Calculated properties

| formula | space group | system | theory | remark | result | experiment |
|---|---|---|---|---|---|---|
| monoclinic WAsI | Pm | -3% biaxial strain parallel to (001) | r2SCAN+D3(BJ) | - | density of states within about 0.4 eV of the Fermi energy 0.460 states/eV per atom; energy relative to the unstrained structure 25.22 meV atom⁻¹; average in-plane normal stress (+ tensile, − compressive) -5.761 GPa | - |
| orthorhombic ordered Ga0.8Al0.2P | Imm2 | - | DFT-PBE | doubtful | CBM effective mass 0.34 mₑ | - |
| monoclinic NbTi3Si8 | Cm | - | DFT-r2SCAN | - | density of states within about 0.4 eV of the Fermi energy 0.311 states/eV per atom | - |
| rhombohedral zinc germanium nitride (ZnGeN2) | R3m | -1.6% biaxial strain parallel to (0001) | DFT (LDA) | - | lowest optical phonon frequency at Γ (imaginary shown as negative) 120.5 1/cm | - |
| trigonal Al2InSb3 | P3m1 | -0.5% uniaxial strain parallel to [0001] | SevenNet-l3i5 (machine-learned potential) | - | mean atomic volume 32.2 Å³/atom | - |
| monoclinic ordered Ga1.5Al0.5O3 | Cm | [100], [010] shear strain component = +3% | HSE06@PBE | - | theoretical minimum vertical band gap 4.186 eV | Ga1.5Al0.5O3 (alloy, monoclinic beta, C2/m): band gap = 5.15 eV (film, XPS energy loss onset) |
| orthorhombic NiMn | Amm2 | - | DFT-PBEsol | - | maximum first-shell bond length around manganese 2.508 Å | - |
| rhombohedral zinc silicon nitride (ZnSiN2) | R3m | -0.8% biaxial strain parallel to (0001) | PET-MAD-S 1.6 (machine-learned potential) | - | lowest optical phonon frequency at Γ (imaginary shown as negative) 180.1 1/cm | - |
| FeNiB2 | Amm2 | -1.5% biaxial strain in the (001) plane | DFT-PBEsol | - | mean atomic volume 7.6 Å³/atom | - |
| 2H-molybdenum ditelluride | - | at 1 GPa | rev-vdW-DF2 | - | theoretical minimum vertical band gap 1.044 eV | MoTe2 (P63/mmc) at ambient pressure: smallest direct gap = 1.03 eV (room-temperature photoluminescence) |
| rhombohedral Mn4V3MgO12 | R-3 | - | PBE+U | - | largest atomic spin magnetic moment 4.420 μ_B | - |
| anti-Ruddlesden-Popper Sr4Sb2O | I4/mmm | - | r2SCAN+rVV10 | - | directional harmonic mean hole mass ⟨1/mh*⟩⁻¹ 0.312 mₑ | - |
| orthorhombic silver nickelate (AgNiO2) | Cmcm | - | DFT-PBE | - | magnetic moment per atom 0.00 μB per atom | - |
| NbHfSeSTe2 | - | 2D slab, +4.8% in-plane uniaxial strain perpendicular to the shortest lattice vector, other dimensions fixed | DFT (LDA) | - | work function φ 5.07 eV | - |
| cubic indium arsenide | F-43m | biaxially strained by -4.5% in the (001) plane, cell otherwise fixed | GFN1-xTB (tight binding) | without LO-TO splitting | highest optical phonon frequency at Γ 276 1/cm | unstrained InAs (F-43m): highest zone-centre phonon = 217 cm⁻¹ (at room temperature, by Raman scattering) |
| cubic NiNbSi | F-43m | - | MACE-MPA-0 (machine-learned potential) | - | mean atomic volume 15.1 Å³/atom | - |
| tetragonal ZrBaO2Se | P4/mmm | - | DFT-PBEsol | - | isotropic shear modulus μ (Hill approximation) 62.25 GPa; E_VRH 156.7 GPa; elastic constant C11 245.9 GPa; elastic constant C12 119.8 GPa; elastic constant C13 27.34 GPa | - |
| hexagonal In2NP | P-6m2 | - | r2SCAN+D3(BJ) | - | mean atomic volume 24.7 Å³/atom | - |
| MoNb2N3 | Immm | - | MACE-MPA-0 (machine-learned potential) | without LO-TO splitting | highest optical phonon frequency at Γ 563 1/cm | - |
| orthorhombic ordered ScSbSe0.5S0.5Te2 | Imm2 | keeping the Ga2Sb2SeSTe4 lattice | DFT-PBEsol | doubtful | density of states within about 0.2 eV of the Fermi energy 0.440 states/eV per atom | - |
| NiGe | P63/mmc | - | SCAN | - | density of states within about 0.2 eV of the Fermi energy 0.471 states/eV per atom; average band velocity magnitude at EF 7.064 10⁵ m/s | - |
| cubic NiFe2 | Fd-3m | - | DFT-r2SCAN | - | magnetic moment per atom 1.99 μB per atom | - |
| SrCaHf2O6 | P4/mmm | - | DFT-PBE | - | CBM effective mass 0.50 mₑ | - |
| orthorhombic MoNb2Si6 | C222 | -2.25% biaxial strain parallel to (001) | DFT-PBEsol | - | density of states within about 0.2 eV of the Fermi energy 0.383 states/eV per atom; energy relative to the unstrained structure 19.95 meV atom⁻¹; average in-plane normal stress (+ tensile, − compressive) -10.26 GPa | - |